Simulation summary

Compound, Symmetry, Functional, Mean atomic volume [Å^3/atom], experiment
Co2GeSi, P21, PET-OMat-S (machine-learned potential), 12, -
LaNi2Ge2, "I4/mmm, no. 139", DFT (PBEsol), 17, -
In3PAs2, P3m1, PET-OMAD-S (machine-learned potential), 27, -
Zn6As3BrCl2, "P31m, no. 157", r2SCAN meta-GGA, 25, -
CsAuBr3 perovskite, "I4/mmm, no. 139", SevenNet-l3i5 (machine-learned potential), 37, -
ordered IrGe0.5Si0.5, "Pmm2, no. 25", r2SCAN meta-GGA, 14, -
ordered Ga0.5Al0.5As0.5Sb0.5, "R3m, no. 160", DFT-LDA, 25, -
Ni2InSn, "Fm-3m, no. 225", DFT (PBE), 16, -
Sc6B2TlSn, "Fm-3m, no. 225", DFT (PBEsol), 20, -
cadmium antimonide, "Pbca, no. 61", MACE-MPA-0 (machine-learned potential), 30, volume = 28.46 Å³/atom (diffraction)
FeB-type YNi, Pnma, DFT (PBE), 20, volume = 20.34 Å³/atom (diffraction)
Au2SiP2, "Cmcm, no. 63", PET-OMat-S (machine-learned potential), 20, -